| Formula | Space group | lab value | Functional | net magnetic moment μ [μB per atom] |
|---|---|---|---|---|
| FeO(OH) | Pca21 | - | r2SCAN+U | 0.00 |
| Cs7Ni2Cl11 | C2/m | - | r2SCAN+U | 0.00 |
| Al1 Bi1 Mg2 O6 | C2 | - | DFT (r2SCAN) | 0.00 |
| Co1 Nb1 O4 | I4<sub>1</sub>md | - | DFT (r2SCAN) | 0.00 |
| Al1 Cu1 P2 Rb2 | P4<sub>2</sub>/m | - | hybrid DFT (HSE06) | 0.00 |
| barium sulfite (BaSO<sub>3</sub>) | P2<sub>1</sub>/m | - | PBE0 | 0.00 |
| Co1 Ni1 | R-3m | Co1 Ni1 (alloy, Fm-3m): saturation moment per atom 1.235 μB (magnetic induction) | DFT (r2SCAN) | 1.27 |
| Fe1 O6 Ru1 Sr2 | I4/mmm | - | r2SCAN+U | 0.00 |
| Ge1 La1 Pt1 | P-62m | - | DFT (r2SCAN) | 0.00 |
| K2 O7 Zn6 | P4<sub>2</sub>/mnm | - | DFT (r2SCAN) | 0.00 |
| Fe2P-type Pt<sub>2</sub>Ge | - | - | DFT (r2SCAN) | 0.00 |
| Al2 Mg5 O8 | R3m | - | r2SCANh | 0.00 |
| Ge6 Pt1 Yb2 | Amm2 | - | DFT (r2SCAN) | 0.00 |
| Li6 Mg2 Na5 | P6/mmm | - | DFT (r2SCAN) | 0.00 |
| Be13 Ca1 | Fm-3c | - | r2SCAN+rVV10 | 0.00 |
| CsAgC2 | P42/mmc | - | r2SCAN+rVV10 | 0.00 |